Computed values

InAl$_2$PtSr$_3$Ge$_2$ (Amm2, No. 38) was studied in rMS-RPBEl, where its calculated bandgap energy equals 0.00 eV.
Within r²SCAN, Cd2Sn2SeS3 (I4/mmm) is found to have a V/N of 23.0 Å³/atom.
Within BLYP, AgBGe$_4$N$_4$ (P$\bar{4}$3m, No. 215) is found to have a formation energy per atom of 1.17 eV/atom.
CaGe$_4$O$_4$ (I4$_1$/amd, No. 141) was studied in HSE06, where its calculated minimum direct band gap equals 1.249 eV.
Within LDA, Cu2CdSiS2Se2 (C2) is found to have a harmonic mean of the directional hole effective masses of 0.301 m_0.
Within PBEsol, lead germanide (PbGe$_3$) (P$\bar{4}$m2, No. 115) (at the lattice parameters of SnGe$_3$) (remark: without LO-TO splitting) is found to have an ω$_{max}$(Γ) of 260 cm-1.
Within LDA, CoNi3Se4 (P-43m) (-1% biaxial strain in the (110) plane) is found to have a V/N of 16.7 Å³/atom.
the Mo-Al compound Mo$_2$Al$_3$ (I4/mmm, No. 139) (at 4.5 gigapascals) was studied in r²SCAN, where its average DOS within approximately ±0.2 eV of the Fermi level equals 0.477 states/eV per atom.
Within PBEsol+SOC, manganese rhodium silicide (MnRh$_2$Si) (Fm$\bar{3}$m, No. 225) is found to have an average DOS within approximately ±0.2 eV of the Fermi level of 0.527 states/eV per atom, a largest local spin magnetic moment μ$_{spin}$ of 3.617 μ_B and a maximum on-site orbital magnetic moment (absolute value) of 0.021 μ_B.
rubidium copper tungsten oxide (RbCuWO$_4$) (I$\bar{4}$, No. 82) ((001) biaxial strain, ε$_∥$ = +3%, ε$_⊥$ = 0) was studied in SCAN+rVV10, where its calculated minimum direct band gap equals 2.017 eV.
Within HSE06, scheelite-type scandium orthovanadate (I4$_1$/a, No. 88) (biaxial ε$_∥$ = -1%, (001) plane) is found to have a calculated minimum direct band gap of 4.114 eV, a strain energy of 2.493 meV atom⁻¹ and an average in-plane stress (tensile positive) of -3.648 GPa. In the lab, unstrained ScVO4 (I41/amd) shows an optical gap of 3.49 eV (77 K, lowest band of the luminescence excitation spectrum).
silver scandium sulfide (AgScS$_2$) (P3m1, No. 156) was studied in PBEsol, where its calculated minimum direct band gap equals 1.892 eV.
PdPtGe (P63mc) (+2.4% biaxial strain in the (0001) plane) was studied in AM05, where its average DOS within approximately ±0.2 eV of the Fermi level equals 0.407 states/eV per atom, its strain energy equals 9.490 meV atom⁻¹ and its average in-plane stress (tensile positive) equals 3.841 GPa.
In5Br4I (C2/m) was studied in DD-PBE0, where its calculated bandgap energy equals 1.92 eV.
calcium silver bismuth telluride (Ca$_2$AgBiTe$_4$) (P2/m, No. 10) was studied in PBEsol, where its v$_t$ (polycrystal) equals 1.833 km/s and its elastic Debye temperature θ$_D$ equals 196.1 K.
lead tin sulfide (PbSnS$_2$) (Amm2, No. 38) (at the lattice parameters of PbSnSe$_2$) was studied in LDA, where its harmonic mean of the directional hole effective masses equals 0.163 m_0.
Cs$_3$Cl$_2$Br (P$\bar{6}$m2, No. 187) was studied in PBEsol, where its electron effective mass m* equals 0.40 m_0.
Within revTPSS, NaSr2Ca2B3N6 (Fmmm) is found to have a calculated minimum direct band gap of 2.851 eV.
the Ti-Ta-Ir-Ni compound TiTaIrNi$_5$ (Pmm2, No. 25) (biaxial ε$_∥$ = -1.5%, (010) plane) was studied in PBEsol, where its V/N equals 11.9 Å³/atom.
FeCrBaP$_2$O$_8$ (R3, No. 146) was studied in PBEsol, where its average DOS within approximately ±0.4 eV of the Fermi level equals 0.219 states/eV per atom, its spin polarization near the Fermi level equals -87.78 % and its largest local spin magnetic moment μ$_{spin}$ equals 3.301 μ_B.
Within HSE06, strontium silicofluoride (R$\bar{3}$, No. 148) is found to have a calculated bandgap energy of 9.37 eV.
Within HSE03, C$_{10}$H$_6$N$_4$O$_4$ (Fmmm, No. 69) (at 0.5 gigapascals) is found to have a calculated bandgap energy of 2.71 eV.
TiHf$_5$C$_2$N$_4$ (C2/m, No. 12) (biaxial ε$_∥$ = +1.5%, (001) plane) was studied in BLYP, where its calculated bandgap energy equals 0.00 eV.
Within LDA, the Pd-Al compound Pd$_3$Al (Pm$\bar{3}$m, No. 221) (remark: doubtful: it includes the strain energy of another functional's geometry) is found to have a formation energy per atom of -0.62 eV/atom.
the Zr-Ru-Ga compound Zr$_6$RuGa$_2$ (P$\bar{6}$2m, No. 189) was studied in PBEsol, where its V/N equals 19.6 Å³/atom.
AlYCO (R$\bar{3}$m, No. 166) was studied in PBEsol, where its Voigt–Reuss–Hill shear modulus equals 108.7 GPa, its isotropic Young's modulus in the Voigt–Reuss–Hill (VRH) scheme equals 266.6 GPa, its elastic stiffness coefficient c$_{11}$ equals 311.6 GPa, its elastic stiffness coefficient c$_{12}$ equals 76.65 GPa and its elastic stiffness coefficient c$_{13}$ equals 103.2 GPa.
the Co-Ni-Cu-Sn compound Co$_2$NiCu$_3$Sn$_2$ (Pm, No. 6) (uniaxial strain ε = +0.5% along [001]) was studied in r²SCAN, where its total magnetic moment per atom equals 0.36 μB/atom.
Within PBEsol, Pb3Be3S2Se4 (Cm) (+0.75% uniaxial strain along [010]) is found to have an E$_{onset}$ (α = 10 μm⁻¹) of 1.831 eV, a reflectance at 589 nm of 33.39 %, a refractive index at a wavelength of 589 nm of 3.611, an imaginary refractive index (589 nm) of 0.650, a refractive index at a wavelength of 193 nm of 1.635 and an imaginary refractive index (193 nm) of 2.074.
Within PBEsol, LiCaLuF6 (P3) is found to have a V/N of 11.1 Å³/atom.
tungsten iridium nickel germanide (WIrNi$_2$Ge$_2$) (P4mm, No. 99) was studied in HISS, where its calculated bandgap energy equals 0.00 eV.
La3Ni2S6 (I4/mmm) (+2.4% biaxial strain in the (001) plane) was studied in PBEsol, where its average DOS within approximately ±0.4 eV of the Fermi level equals 0.547 states/eV per atom, its strain energy equals 13.17 meV atom⁻¹ and its average in-plane stress (tensile positive) equals 3.935 GPa.
Within PBEsol+DMFT, sodium manganese tin selenide (Na$_2$MnSnSe$_4$) (I$\bar{4}$, No. 82) (uniaxial strain ε = +2.4% along [001]) is found to have a max. long-lived d moment (PM state) of 4.740 μ_B and a largest instantaneous d-shell moment m$_{inst}$ of 4.768 μ_B.